DFT results

Sr2Au in Pnnm by DFT (LDA) -> electronic density of states near the Fermi level (within about 0.2 eV) 0.570 states/eV per atom
WP2 in C2/m by DFT-HSE06 -> volume per atom 14.4 Å³ per atom; vs experiment: volume = 14.60 Å³/atom (diffraction)
Ba2Bi3 in Immm, -2% biaxial strain in the (001) plane by DFT-r2SCAN -> first-shell Ba bond distance (max.) 3.698 Å, lattice strain Δd/d0 of the (001) planes 0.927 %
Cs5AuSOSe in P4mm by r2SCAN+D4 -> effective mass of electrons 0.51 mₑ
CaPtWO6 in P312 by TASK (remark: doubtful) -> effective mass of electrons 3.26 mₑ
LaIrCoO6 in P312 by DFT-PBEsol (remark: without LO-TO splitting) -> highest phonon wavenumber at q = 0 (without LO–TO splitting) 689 cm-1
TiCrRu5Ir in Amm2, at 16 gigapascals by PET-OMat-S (machine-learned potential) (remark: without LO-TO splitting) -> highest phonon wavenumber at q = 0 (without LO–TO splitting) 266 cm-1
BaPt4Cd in F-43m, in the unit cell of BaPt4In by DFT-HSE06 (remark: without LO-TO splitting) -> highest phonon wavenumber at q = 0 (without LO–TO splitting) 195 cm-1